Computed values

Task: estimate the DFT-LDA result for GeScSbS4 (I-4m2).
Answer: average volume per atom 20.8 A^3/atom

Q: What does GGA-PBE give for SbAl2PAs2 (Cm)?
A: The average volume per atom is 25.1 A^3/atom.

Q: What does GGA-PBEsol give for TiSi3O8 (Fmm2)?
A: The average volume per atom is 19.4 A^3/atom.

Task: estimate the GGA-PBEsol result for RhCo (R-3m) (at 3 GPa).
Answer: average volume per atom 12.1 A^3/atom

Task: estimate the GGA-PBEsol result for CsInMo2O8 (P-3m1).
Answer: average volume per atom 20.0 A^3/atom

Task: estimate the GGA-PBEsol result for Al2NP (P3m1) (+2.4% biaxial strain in the (0001) plane).
Answer: average volume per atom 15.5 A^3/atom

Q: What does GGA-PBEsol give for NaAgAl2S4 (C2/m) (at 1 GPa)?
A: The average volume per atom is 17.1 A^3/atom.

Q: What does DFT-LDA give for B1 ScN?
A: The average volume per atom is 10.8 A^3/atom.
Experimentally, it has a volume of 10.94 Å³/atom (diffraction).

Task: estimate the GGA-PBE result for RuO2 (P42/mnm).
Answer: average volume per atom 10.7 A^3/atom
Measurements on it find a volume of 10.46 Å³/atom (diffraction).

Task: estimate the PET-OMat-S (machine-learned potential) result for Ti3Al3C5 (P6_3/mmc).
Answer: average volume per atom 10.8 A^3/atom

Q: What does MS2 give for MgHgSe2 (P-4m2)?
A: The average volume per atom is 27.6 A^3/atom.

Q: What does GGA-PBE give for β-FeB (Pnma) (+1.2% biaxial strain in the (100) plane)?
A: The average volume per atom is 8.0 A^3/atom.
In the lab, unstrained FeB (Pnma) shows a volume of 8.23 Å³/atom (300 K, diffraction).